DFT results

Crystal; Symmetry; Case; measured; Functional; Computed Eg (direct) [eV]
tetragonal GeSe2 (germanium diselenide); I-42d; +4.5% [001] uniaxial strain, lateral dimensions fixed; unstrained GeSe2 (P21/c): band gap = 2.5 eV (crystalline); HSE06; 2.537
NaLiClBr; R3m; at 0.5 GPa; -; PBE; 4.549
InSbSe3; -; two-dimensional (2D) nanosheet, constrained to the BiSbSe3 lattice; -; rev-vdW-DF2; 1.204
tetragonal TaO2Cl (tantalum dioxychloride); P4/mmm; -; -; PBEsol; 2.042
low quartz (silicon dioxide); -; -; SiO2 (P42/mnm): optical gap = 8.75 eV (single crystal, 290 K, optical absorption threshold); HSE06@PBE; 7.833
paraelectric LN; R-3c; -; LiNbO3 (R3c): smallest direct gap = 4.0 eV (single crystal, 298 K, direct transition); HSE06@PBE; 4.527
KNaZn2F6; Fm-3m; +3% uniaxial strain along [001], other dimensions held; -; HSE06@PBE; 5.741
wurtzite gallium(III) nitride; -; under an applied pressure of 3 GPa; GaN (P63mc) at ambient pressure: band gap = 3.4 eV (bulk); PBE; 1.821
monoclinic CdGeI4; Pm; -; -; HSE06@PBE; 2.951
GeSi3O8; P2/m; -; -; HSE06@PBE; 5.516
4H-silicon carbide; -; (0001) biaxial strain, ε = -0.5%; unstrained SiC (3C, F-43m): smallest direct gap = 6.0 eV (298 K); GW (G0W0 from PBE); 4.275
Sb2S3 (antimony sulfide); -; two-dimensional (2D) nanosheet, ε_biax = -1% in plane; -; HSE06; 1.364